When rhombohedral As<sub>2</sub>Te<sub>2</sub>Se [R3m] (using the As<sub>2</sub>Te<sub>2</sub>S cell parameters) is calculated with PBE+D3(BJ) (remark: doubtful), the shear modulus (VRH average) is 40.82 GPa, the E<sub>VRH</sub> is 102.6 GPa, the elastic stiffness constant C<sub>11</sub> is 126.4 GPa, the elastic stiffness constant C<sub>12</sub> is 36.06 GPa, the elastic stiffness constant C<sub>13</sub> is 52.66 GPa and the elastic stiffness constant C<sub>33</sub> is 97.61 GPa.

We ran EAM (force field) on L10 NiPt [P4/mmm] and found that its elastic stiffness constant C<sub>44</sub> is 87.49 GPa, its Poisson's ratio (Hill) is 0.378, its v<sub>L</sub> (polycrystal) is 4.171 km s⁻¹, its shear sound speed (polycrystalline) is 1.849 km s⁻¹ and its θ<sub>D</sub> from elastic constants is 267.0 K.

We ran WC on corundum-type Ti2O3 [R-3c] (+1% biaxial strain in the (0001) plane) and found that its calculated E<sub>g</sub> is 0.00 eV. When unstrained Ti2O3 (R-3c) is measured, the band gap is 0.1 eV.

We ran GFN1-xTB (tight binding) on alpha-tin [Fd-3m] (-1.6% [001] uniaxial strain) and found that its lowest optical phonon frequency at Γ (imaginary shown as negative) is 212.8 cm⁻¹.

We ran PBE+rVV10L on rhombohedral Li<sub>4</sub>CaCdSn<sub>2</sub> [R-3m] (using the Li<sub>4</sub>CaCdGe<sub>2</sub> cell parameters) and found that its DOS within ~0.2 eV of E<sub>F</sub> is 0.210 states/eV per atom.

We ran GGA-PBEsol on trigonal ScLuAl<sub>2</sub>O<sub>6</sub> [P-3m1] and found that its direction-averaged hole mass m<sub>h</sub> (harmonic mean) is 1.185 m_e.

When trigonal Cu<sub>2</sub>AlGaO<sub>4</sub> [P-31m] is calculated with vdW-DF-C09 (remark: doubtful), the direction-averaged hole mass m<sub>h</sub> (harmonic mean) is 4.227 m_e.

When ZrTiIr4 [F-43m] (at 5 GPa) is calculated with GGA-PBEsol, the atomic volume is 15.8 Å³/atom.

We ran MACE-MPA-0+D3(BJ) (machine-learned potential) on HfO2 [Pca21] and found that its energy relative to the Pbca phase is 6.54 meV per atom.

When wurtzite GaAs [P63mc] (+1.5% biaxial strain in the (0001) plane, other dimensions held) is calculated with HSE, the calculated E<sub>g</sub> is 1.08 eV. In the lab, unstrained GaAs (phase not stated) shows a band gap of 1.43 eV (E0 gap).

We ran rev-vdW-DF2 on Ge2Ti2Te5 [P-3m1] (-0.75% biaxial strain in the (11-20) plane) and found that its out-of-plane strain normal to (11-20) is 0.393 %.

When trigonal Al<sub>3</sub>PAsSb [P3m1] is calculated with SevenNet-l3i5 (machine-learned potential) (remark: without LO-TO splitting), the highest optical phonon frequency at Γ is 389 cm⁻¹.

We ran PET-OMAD-S (machine-learned potential) on cubic CaFCl [F-43m] and found that its atomic volume is 19.1 Å³/atom. In the lab, CaFCl (P4/nmm) shows a volume of 17.23 Å³/atom (diffraction).

When trigonal MgZn<sub>2</sub>O<sub>3</sub> [P3m1] is calculated with GGA-PBEsol, the calculated E<sub>g</sub> is 1.14 eV. As measured, MgZn2O3 (alloy, P63mc) has a band gap of 3.99 eV (film, optical transmission).

We ran GLLB-SC on orthorhombic Zn<sub>2</sub>CdO<sub>3</sub> [Cmc2<sub>1</sub>] (biaxial ε<sub>∥</sub> = +3%, (001) plane) and found that its calculated minimum direct energy gap is 1.637 eV.

When monoclinic In<sub>2</sub>PtBi<sub>2</sub> [C2/c] (biaxial ε<sub>∥</sub> = +1.2%, (001) plane) is calculated with GGA-PBE, the a-axis length is 12.21 Å, the unit-cell parameter b is 6.644 Å, the c-axis lattice parameter is 6.598 Å, the mass density is 10.46 g cm⁻³, the average nearest-neighbor distance ⟨d<sub>NN</sub>⟩ is 2.874 Å and the minimum first-shell coordination distance d<sub>min</sub> of Bi is 2.939 Å.

We ran GGA-PBEsol on NaCl-type ytterbium monoselenide (+3% (001) biaxial strain, out-of-plane dimension fixed) (remark: 4f levels left out) and found that its strain energy E<sub>s</sub> is 19.71 meV per atom and its direction-averaged in-plane stress σ<sub>ip</sub> (positive for tension) is 3.998 GPa.

We ran GGA-PBE on cubic Mn<sub>21</sub>In<sub>2</sub>P<sub>6</sub> [Fm-3m] and found that its total magnetic moment per atom is 0.96 Bohr magnetons per atom.

When rhombohedral HfZrC<sub>2</sub> [R-3m] (P = 2.5 GPa) is calculated with SevenNet-l3i5 (machine-learned potential), the atomic volume is 12.8 Å³/atom.

We ran HSE06@PBE on tetragonal HfZr<sub>3</sub>O<sub>8</sub> [P-4m2] and found that its calculated E<sub>g</sub> is 6.17 eV.

When trigonal ZrNbN<sub>2</sub> [P3m1] (applied [1-100]–[0001] shear of +2.25%) is calculated with CHGNet 0.3.0 (machine-learned potential), the shear stress is 0.218 GPa.

When TaPtNi2Si4 [Pm] is calculated with PET-OMat-S (machine-learned potential), the bulk modulus B is 163 GPa.

We ran PET-MAD-S 1.6 (machine-learned potential) on Rb2Pd3Se4 [Fddd] (-1% uniaxial strain along [010]) and found that its atomic volume is 27.2 Å³/atom.

When W3MoSe8 [P-6m2] is calculated with rVV10, the ΔE<sub>f</sub> is -0.49 eV/atom.

We ran HSE on ScTaCl8 [P2] (+2% biaxial strain in the (001) plane) and found that its calculated minimum direct energy gap is 3.226 eV.

We ran PET-OMat-S (machine-learned potential) on monoclinic HfZrNbN<sub>3</sub> [P2<sub>1</sub>/m] and found that its atomic volume is 11.6 Å³/atom.

When tetragonal WMoO<sub>6</sub> [P4mm] is calculated with HSE06@PBE, the calculated E<sub>g</sub> is 1.81 eV.

When tetragonal Fe<sub>2</sub>CoPt<sub>5</sub> [P4/mmm] is calculated with EAM (force field) (remark: without LO-TO splitting), the highest optical phonon frequency at Γ is 227 cm⁻¹.

We ran r²SCAN on tetragonal vanadium dioxide (VO<sub>2</sub>) [I4<sub>1</sub>/amd] and found that its atomic volume is 10.8 Å³/atom. Measurements on VO2 (P21/c) find a volume of 9.84 Å³/atom (diffraction).

We ran GGA-PBE on monoclinic CoPt<sub>3</sub>Ge<sub>2</sub>Si<sub>2</sub> [Pm] and found that its ΔE<sub>f</sub> is -0.52 eV/atom.

We ran PBE+D3(BJ) on orthorhombic LiPb [Pmmn] and found that its atomic volume is 23.1 Å³/atom. In the lab, LiPb (R-3m) shows a volume of 22.21 Å³/atom (diffraction).

We ran PET-OMat-S (machine-learned potential) on orthorhombic Sc<sub>2</sub>InBN<sub>4</sub> [Cmmm] and found that its lowest optical phonon frequency at Γ (imaginary shown as negative) is -620.0 cm⁻¹.